Within GGA-PBE, V3Co3B (space group Fd-3m) is found to have an E_f of -0.15 eV/atom.
HfZr₂TiO₈ (space group P2) ([010]–[001] shear strain: +1.5%) was studied in PBEsol+U, where its elastic strain energy equals 0.420 meV/atom and its σ_shear equals 0.657 GPa.
cubic perovskite AgMgF3 (space group Pm-3m) was studied in LAK, where its E_f equals -2.97 eV/atom.
Within MEAM (force field), Fe₃Ni₅ (space group Pmm2) (biaxially strained by +1% in the (001) plane) is found to have a volume of 11.5 Å³/atom.
tetragonal rutile tin(IV) oxide (biaxially strained by -2% in the (110) plane) was studied in rigid-ion Morse (force field), where its min. optical phonon freq. at Γ (imag. as negative) equals 153.5 cm⁻¹.
Ru2Hg2O7 (space group Fd-3m) was studied in PW91, where its average DOS within approximately ±0.4 eV of the Fermi level equals 0.679 states/eV per atom.
Within GGA-PBE, an ultrathin sheet of tantalum(IV) selenide (uniaxially strained by +1.5% along a shortest lattice vector, transverse dimensions unchanged) is found to have a computed VBM–CBM gap of 0.00 eV.
Within optB88-vdW, ZrNbN2 (space group I41/amd) (+1% biaxial strain in the (001) plane) (remark: doubtful: it includes the strain energy of another functional's geometry) is found to have an elastic strain energy of -10.21 meV/atom.
Within LDA, 2H-tungsten(IV) selenide (space group P6₃/mmc) (biaxially strained by -1.2% in the (0001) plane) is found to have a volume of 19.1 Å³/atom. As measured, unstrained WSe2 (P63/mmc) has a volume of 20.15 Å³/atom (diffraction).
Within r²SCAN, Hf4Zr3Sn (space group Pmm2) (-1.5% uniaxial strain along [010]) is found to have an average DOS within approximately ±0.2 eV of the Fermi level of 0.787 states/eV per atom.
Within SevenNet-l3i5 (machine-learned potential), KLaPdO₃ (space group C2/m) (biaxially strained by +0.8% in the (010) plane) is found to have a volume of 16.8 Å³/atom. In experiments on unstrained KLaPdO3 (C2/m), the volume is 15.97 Å³/atom (294 K, diffraction).
InAlO₃ (space group P6₃/mmc) (lattice fixed to that of InGaO₃) was studied in GW (G0W0@PBE), where its computed VBM–CBM gap equals 3.10 eV.
Ni4HgGe (space group P-6m2) was studied in PET-OMat-S (machine-learned potential), where its min. optical phonon freq. at Γ (imag. as negative) equals -63.21 cm⁻¹.
Within GGA-PBEsol, Zr5CN4 (space group R-3m) is found to have a unit cell dimension a of 3.242 Å, a c-axis lattice parameter of 39.59 Å, a crystallographic density Dx of 7.247 g/cm³, an average nearest-neighbor distance of 2.281 Å, a shortest bond length from N to its first coordination sphere of 2.275 Å and a first-shell N bond distance (max.) of 2.320 Å.
Pb3S2Se (space group P-3m1) was studied in GGA-PBEsol, where its computed smallest valence-to-conduction band gap at the same k-point equals 0.186 eV.
Within GGA-PBE, InAlPAs (space group Cc) (remark: doubtful: it includes the strain energy of another functional's geometry) is found to have an E_f of -0.40 eV/atom.
Within GGA-PBE, Sr₂ZnP₂ (space group Ibam) is found to have a volume of 25.4 Å³/atom.
Within GFN1-xTB (tight binding), Ga₅AlN₆ (space group Cm) ((001) in-plane biaxial strain of +2.4%, no out-of-plane cell relaxation) is found to have an elastic strain energy of 10.38 meV/atom and a mean in-plane stress (negative in compression) of 5.080 GPa.
Within PBE+U, Cd₂Cr₂MnO₈ (space group Cm) is found to have a magnetic moment of 0.54 μ_B/atom.
Within MACE-MPA-0+D3(BJ) (machine-learned potential), MgZnO₂ (space group Pm) ((001) in-plane biaxial strain of -2.25%, no out-of-plane cell relaxation) is found to have an elastic strain energy of 11.58 meV/atom and a mean in-plane stress (negative in compression) of -7.189 GPa.
YCrO4 (space group I41/a) (+2% biaxial strain in the (001) plane) was studied in PW91, where its computed VBM–CBM gap equals 0.00 eV.
WSiC₂ (space group P3m1) (biaxially strained by +0.5% in the (0001) plane) was studied in GGA-PBEsol, where its volume equals 11.6 Å³/atom.
Within GGA-PBEsol, CsLaMoO₅ (space group P4/nmm) (under 6 GPa pressure) is found to have a unit cell dimension a of 5.755 Å, a c-axis lattice parameter of 7.841 Å, a crystallographic density Dx of 5.725 g/cm³, an average nearest-neighbor distance of 2.043 Å, a shortest bond length from Mo to its first coordination sphere of 1.746 Å and a first-shell Mo bond distance (max.) of 1.876 Å.
MgCuO₂ (space group P3m1) was studied in GGA-PBE, where its E_f equals -1.52 eV/atom.
BaCd2PAs (space group P4mm) was studied in r²SCAN, where its E_f equals -0.64 eV/atom.
Within r²SCAN, RbK₇Mn₂O₆ (space group C2/m) is found to have a magnetic moment of 0.00 μ_B/atom.
Cu3Sn (space group Pm-3m) (on the lattice of Pt3Sn) was studied in r²SCAN, where its average DOS within approximately ±0.2 eV of the Fermi level equals 0.301 states/eV per atom and its mean Fermi speed equals 10.91 10⁵ m/s.
Hg₄SnSe₅ (space group I4/mmm) was studied in PET-OMat-S (machine-learned potential), where its G_VRH equals 18.27 GPa, its Hill-averaged Young's modulus equals 48.94 GPa, its c11 equals 76.03 GPa, its c12 equals 39.96 GPa, its c13 equals 39.12 GPa and its c33 equals 69.12 GPa.
Pb4C3Ge (space group P63mc) was studied in GGA-PBEsol, where its average DOS within approximately ±0.4 eV of the Fermi level equals 0.242 states/eV per atom.
Within PBE0, tetragonal barium titanium oxide (biaxially strained by -1% in the (100) plane) is found to have a computed VBM–CBM gap of 4.09 eV. In experiments on BaTiO3 (P4mm), the band gap is 3.2 eV (undoped).
Within PET-OMAD-S (machine-learned potential), Cs₂Au₂Zr₂PN₃ (space group Fmm2) is found to have a min. optical phonon freq. at Γ (imag. as negative) of -68.94 cm⁻¹.
Nb3AsP2 (space group Cm) (Cm order with 42% unlike pairs) was studied in LAK, where its average DOS within approximately ±0.4 eV of the Fermi level equals 0.215 states/eV per atom.